Computed values

compound, functional, C33 [GPa], C44 [GPa], C66 [GPa], expt.
Ca3Al2Si3O12 garnet, B3LYP, 306, 102, 102, "C44 105 GPa (295 K, Brillouin scattering)"